Compound, Symmetry, System, Method, Calculated band gap [eV], lab value
Ga2Al2P3As, R3m, -, AM05, 1.38, -
copper(I) tetracyanoborate (CuBC4N4), P-43m, "+2.4% biaxial strain in the (111) plane, other dimensions held", HISS, 5.42, -
Mg2CdZnTe4, P-4m2, +3% biaxial strain in the (110) plane, TASK, 2.75, -
silicon carbide (SiC), P4_2/mnm, +0.8% biaxial strain in the (001) plane, r²SCAN, 2.46, "unstrained SiC (hexagonal, c = 1.5117 nm, P63mc): band gap = 2.86 eV (300 K)"
TaTi2Ru, P4/mmm, on the lattice of ZrTi2Ru, HSE, 0.00, -
CaCdAl8O14, C2, -, r2SCAN+D3(BJ), 4.08, -
Ga3AlBN5, R3m, -, HSE, 3.77, -
W3Rh, Fm-3m, -, LDA, 0.00, -
Sr2HFCl2, P-4m2, -, HSE12, 5.98, -
ilmenite-type LiNbO3, R-3, +1% biaxial strain in the (11-20) plane, LDA, 4.00, "unstrained LiNbO3 (trigonal, R3c): band gap = 4.2 eV (single crystal)"
Cd3Zn2Te5, R3m, -, GGA-PBEsol, 0.69, "Zn0.40Cd0.60Te (alloy, F-43m): band gap = 1.84 eV (film, 4.5 K, exciton photoluminescence plus binding energy)"
LiSn2Br5, P1, -, DD-r2SCANH+SOC, 2.98, -